Simulation summary

Q: What does HSE give for a Zr dopant on a Sr site (ZrSr) in tausonite (TiSrO3) (12.5% Zr-doped) (remark: doubtful: the cells may differ in a second way, such as a distortion that only some of them made, so their differences needn't come from the stated change)?
A: The calculated largest eigenvalue gap in the neighborhood of the Fermi level is 3.233 eV, the calculated highest occupied to lowest unoccupied eigenvalue gap is 0.000 eV, the net μ_spin per cell is 2 μ_B and the largest on-site spin moment is 0.413 μ_B.
Experiment gives undoped TiSrO3 (perovskite, Pm-3m) a band gap of 3.26 eV.

Task: estimate the r²SCAN result for a neutral O monovacancy (VO) (next to 2 Ti) in orthorhombic SnTi2Ba3O9 in No. 35 (30 atoms/cell).
Answer: calculated largest eigenvalue gap in the neighborhood of the Fermi level 2.153 eV and calculated highest occupied to lowest unoccupied eigenvalue gap 0.000 eV

Task: estimate the HSE result for a neutral Li vacancy in LiFeO3 in R-3 (40-atom cell).
Answer: calculated largest eigenvalue gap in the neighborhood of the Fermi level 2.014 eV, calculated highest occupied to lowest unoccupied eigenvalue gap 0.000 eV, net μ_spin per cell 1 μ_B and largest on-site spin moment 2.789 μ_B

Task: estimate the LDA result for a Sn dopant on a Cr site (SnCr) in rhombohedral CrIn2ScO6 in No. 146 (site fraction 1/4) (remark: doubtful: the moment doesn't fit the electron count, so bands are partly filled on this k-mesh).
Answer: calculated largest eigenvalue gap in the neighborhood of the Fermi level 0.397 eV and calculated highest occupied to lowest unoccupied eigenvalue gap 0.000 eV

Q: What does HSE06+D3(BJ) give for InGa3Se4 in Imm2?
A: The calculated largest eigenvalue gap in the neighborhood of the Fermi level is 1.562 eV and the calculated highest occupied to lowest unoccupied eigenvalue gap is 1.562 eV.

Q: What does B1WC give for monoclinic AlIn2ScO6 in No. 12?
A: The calculated largest eigenvalue gap in the neighborhood of the Fermi level is 3.031 eV and the calculated highest occupied to lowest unoccupied eigenvalue gap is 3.031 eV.

Q: What does HSE12s give for a Hf dopant on a Sr site (HfSr) in cubic SrSiO3 in No. 221 (site fraction 1/8) (remark: doubtful: the moment doesn't fit the electron count, so bands are partly filled on this k-mesh)?
A: The calculated largest eigenvalue gap in the neighborhood of the Fermi level is 3.353 eV, the calculated highest occupied to lowest unoccupied eigenvalue gap is 0.000 eV, the net μ_spin per cell is 1 μ_B and the largest on-site spin moment is 0.085 μ_B.

Task: estimate the HSE result for SrPdPt2O6 in Cmmm.
Answer: calculated largest eigenvalue gap in the neighborhood of the Fermi level 1.623 eV and calculated highest occupied to lowest unoccupied eigenvalue gap 1.623 eV

Task: estimate the DD-RSH-CAM result for a Se dopant on a S site (SeS) in rhombohedral In4HgP4S in No. 160 (site fraction 1/4).
Answer: calculated largest eigenvalue gap in the neighborhood of the Fermi level 1.123 eV and calculated highest occupied to lowest unoccupied eigenvalue gap 1.123 eV

Q: What does DD-RSH-CAM give for monoclinic CsSiP2O7F in No. 4?
A: The calculated largest eigenvalue gap in the neighborhood of the Fermi level is 10.38 eV and the calculated highest occupied to lowest unoccupied eigenvalue gap is 10.38 eV.

Task: estimate the HSE result for KNa4CuO2Se in P4/mmm.
Answer: calculated largest eigenvalue gap in the neighborhood of the Fermi level 2.825 eV and calculated highest occupied to lowest unoccupied eigenvalue gap 2.825 eV

Q: What does GGA-PBEsol give for a neutral Sc-on-In antisite (ScIn) (site 1 of 2) in rhombohedral CrIn2ScS6 in No. 146 (40 atoms/cell)?
A: The calculated largest eigenvalue gap in the neighborhood of the Fermi level is 0.949 eV and the calculated highest occupied to lowest unoccupied eigenvalue gap is 0.949 eV.

Q: What does optB86b-vdW give for triclinic Ba4Te2PS7 in No. 1 (distant dopant pair)?
A: The calculated largest eigenvalue gap in the neighborhood of the Fermi level is 0.675 eV and the calculated highest occupied to lowest unoccupied eigenvalue gap is 0.675 eV.

Task: estimate the r²SCAN result for a neutral native C interstitial (C_i) in orthorhombic MgB2C2 in No. 58 (60 atoms/cell).
Answer: calculated largest eigenvalue gap in the neighborhood of the Fermi level 0.875 eV and calculated highest occupied to lowest unoccupied eigenvalue gap 0.114 eV

Task: estimate the HSE result for SnTe in Pnma.
Answer: calculated largest eigenvalue gap in the neighborhood of the Fermi level 0.545 eV and calculated highest occupied to lowest unoccupied eigenvalue gap 0.545 eV
When SnTe (NaCl type, Fm-3m) is measured, the band gap is 0.18 eV (300 K).

Task: estimate the LDA result for a Zn dopant on a Sb site (ZnSb) in a sheet of SbBO3 (site fraction 1/6).
Answer: calculated largest eigenvalue gap in the neighborhood of the Fermi level 3.199 eV and calculated highest occupied to lowest unoccupied eigenvalue gap 0.000 eV

Q: What does HSE give for a Na dopant on a Cu site (NaCu) (site 2 of 2) in kesterite SnZnCu2Se4 in No. 82 (site fraction 1/10)?
A: The calculated largest eigenvalue gap in the neighborhood of the Fermi level is 0.985 eV and the calculated highest occupied to lowest unoccupied eigenvalue gap is 0.985 eV.
In experiments on undoped SnZnCu2Se4 (I-4), the band gap is 1.0 eV (direct).

Q: What does DD-RSH-CAM give for a neutral N vacancy in Ga3AlN4 in I-42m (32-atom cell)?
A: The calculated largest eigenvalue gap in the neighborhood of the Fermi level is 2.099 eV, the calculated highest occupied to lowest unoccupied eigenvalue gap is 0.000 eV, the net μ_spin per cell is 1 μ_B and the largest on-site spin moment is 0.112 μ_B.
In the lab, Al0.25Ga0.75N (alloy, amorphous) shows an optical gap of 4.1 eV (film, from transmission cutoff near 300 nm, UV-visible transmission).

Q: What does PBE0 give for a neutral C monovacancy (VC) in trigonal CdAg3KC6N6 in No. 149 (34 atoms/cell)?
A: The calculated largest eigenvalue gap in the neighborhood of the Fermi level is 3.906 eV, the calculated highest occupied to lowest unoccupied eigenvalue gap is 3.906 eV, the net μ_spin per cell is 2 μ_B and the largest on-site spin moment is 1.245 μ_B.

Task: estimate the LDA result for a neutral Ga vacancy (site 3 of 3) in InGa2AlAs4 in Pmm2 (32-atom cell).
Answer: calculated largest eigenvalue gap in the neighborhood of the Fermi level 0.335 eV and calculated highest occupied to lowest unoccupied eigenvalue gap 0.000 eV

Q: What does GGA-PBEsol give for a neutral Bi-on-Na antisite (site 1 of 2) in Na2BiInSe4 in P2/m (32-atom cell)?
A: The calculated largest eigenvalue gap in the neighborhood of the Fermi level is 0.673 eV.

Task: estimate the r2SCANh result for a neutral Cd-on-Zn antisite (CdZn) (site 6 of 7) in trigonal Zn7CdS6Se2 in No. 156 (48 atoms/cell).
Answer: calculated largest eigenvalue gap in the neighborhood of the Fermi level 2.435 eV and calculated highest occupied to lowest unoccupied eigenvalue gap 2.435 eV

Q: What does HSE give for Ruddlesden–Popper Sn2Ba3O7?
A: The calculated largest eigenvalue gap in the neighborhood of the Fermi level is 3.609 eV and the calculated highest occupied to lowest unoccupied eigenvalue gap is 3.609 eV.

Q: What does HSE give for a neutral Te monovacancy (VTe) (site 5 of 6) in rhombohedral Zn7SeTe6 in No. 160 (42 atoms/cell)?
A: The calculated largest eigenvalue gap in the neighborhood of the Fermi level is 1.601 eV and the calculated highest occupied to lowest unoccupied eigenvalue gap is 1.601 eV.

Task: estimate the PBE0 result for a neutral native Se interstitial (Se_i) in tetragonal Rb2SeF4Br2 in No. 139 (36 atoms/cell).
Answer: calculated largest eigenvalue gap in the neighborhood of the Fermi level 3.219 eV and calculated highest occupied to lowest unoccupied eigenvalue gap 3.219 eV

Task: estimate the HSE result for KAcCl4 in P4/mmm.
Answer: calculated largest eigenvalue gap in the neighborhood of the Fermi level 5.844 eV and calculated highest occupied to lowest unoccupied eigenvalue gap 5.844 eV

Q: What does HSE give for a N dopant on a P site (NP) (site 3 of 3) in orthorhombic Ga8P6AsSb in No. 38 (16.7% N-doped)?
A: The calculated largest eigenvalue gap in the neighborhood of the Fermi level is 0.243 eV and the calculated highest occupied to lowest unoccupied eigenvalue gap is 0.243 eV.

Task: estimate the HSE result for CdZnSSe in Pm.
Answer: calculated largest eigenvalue gap in the neighborhood of the Fermi level 1.852 eV and calculated highest occupied to lowest unoccupied eigenvalue gap 1.852 eV
In the lab, Cd0.5Zn0.5S0.5Se0.5 (wurtzite, P63mc) shows a band gap of 2.43 eV (film, 300 K, optical transmission).

Task: estimate the HSE result for a Ge dopant on a P site (GeP) in tetragonal CuAg2PSe4 in No. 82 (site fraction 1/5) (remark: doubtful: the k-mesh, or the interpolation on it, may be too coarse).
Answer: calculated largest eigenvalue gap in the neighborhood of the Fermi level 1.151 eV

Task: estimate the MN12-SX result for rhombohedral K5F4Cl in No. 166.
Answer: calculated largest eigenvalue gap in the neighborhood of the Fermi level 5.382 eV and calculated highest occupied to lowest unoccupied eigenvalue gap 5.382 eV

Task: estimate the LDA result for a neutral Cl monovacancy (VCl) in rocksalt KCl in No. 225 (32 atoms/cell).
Answer: calculated largest eigenvalue gap in the neighborhood of the Fermi level 4.256 eV and calculated highest occupied to lowest unoccupied eigenvalue gap 0.174 eV
When undoped KCl (NaCl structure, Fm-3m) is measured, the band gap is 8.5 eV (approximate value).

Q: What does r2SCAN+rVV10 give for a Ge dopant on a Sn site (GeSn) in rhombohedral SnPbSSe in No. 166 (site fraction 1/8) (remark: doubtful: the cells may differ in a second way, such as a distortion that only some of them made, so their differences needn't come from the stated change)?
A: The calculated largest eigenvalue gap in the neighborhood of the Fermi level is 0.240 eV and the calculated highest occupied to lowest unoccupied eigenvalue gap is 0.240 eV.